First-principles data

Gd2Mo3O12 (space group P213) was studied in r²SCAN, where its volume per atom equals 22.8 Å3/atom. In experiments on Gd2Mo3O12 (C2/c), the volume is 13.74 Å³/atom (300 K, diffraction).
TlBiMoO5 (space group P-1) was studied in PBEsol, where its calculated bandgap equals 2.54 eV.
Within r2SCAN+D4, the (0001) facet of TiP2O6F2 (space group P-3m1) is found to have an E_surf of 0.13 J/m².
Within PBEsol, Co2BeSi (space group Fm-3m) is found to have a total magnetic moment per atom of 0.00 μB per atom.
Within r²SCAN, NiPd3 (space group Pm-3m) is found to have a ρ of 11.20 g/cm³, an energy relative to competing phases of 51 meV atom⁻¹, an atomisation energy per atom of 4.21 eV atom⁻¹ and a DOS at the Fermi level of 1.29 per eV per atom.
olivine-type CaYGaO4 was studied in r²SCAN, where its shear modulus of elasticity equals 60 GPa and its Young's modulus E equals 156 GPa.
Within r²SCAN, CuZnAl2GeAs3Se2 (space group C222) is found to have a total magnetic moment per atom of 0.00 μB per atom.
Within r²SCAN, Ta2V4O13 (space group C2/m) is found to have a calculated bandgap of 0.50 eV.
Within r2SCAN+rVV10, NaTl5Sr9O12 (space group P31m) is found to have a formation energy from the elements of -2.31 eV atom⁻¹.
The (1 3 -3) facet of Ta5C3N3 (space group C2/m) was studied in r²SCAN, where its work function φ equals 3.62 eV.
Within r²SCAN, the (0 1 0) facet of V5O4 (space group C2/m) is found to have an E_surf of 1.46 J/m².
LiGaTi2N4 (space group I-4) was studied in HSE06, where its formation energy from the elements equals -1.11 eV atom⁻¹.